| Compound | Symmetry | Method | Calculated band gap [eV] | lab value |
|---|---|---|---|---|
| KMnSe3Ti | P-1 | HSE06 hybrid DFT | 1.56 | - |
| Mn3Si4 | I4/mmm | r2SCAN meta-GGA | 0.00 | - |
| MnRuSe2 | P-4m2 | HSE06 hybrid DFT | 0.00 | - |
| NpTi2O6 | C2/m | HSE06 hybrid DFT | 3.43 | - |
| Na2MgBr4 | Cmmm | HSE06 hybrid DFT | 5.48 | - |
| ordered InSb0.5P0.5 | I-42d | GW (G0W0@r2SCAN) | 0.72 | - |
| Ag2GeSbSe4 | Pmn21 | HSE06 hybrid DFT | 0.00 | - |
| Lu3Ga5O12 | Ia-3d | HSE06 hybrid DFT | 5.21 | optical gap 5.53 eV (295 K, absorption onset) |
| CrF5V | C2/c | r2SCAN+U | 0.65 | - |
| Ba6P2NSe | P21/c | HSE06 hybrid DFT | 0.00 | - |
| Cs2NaSb2Y | Ibam | HSE06 hybrid DFT | 1.75 | - |
| TlLaZnSe3 | Cmcm | HSE06 hybrid DFT | 2.55 | - |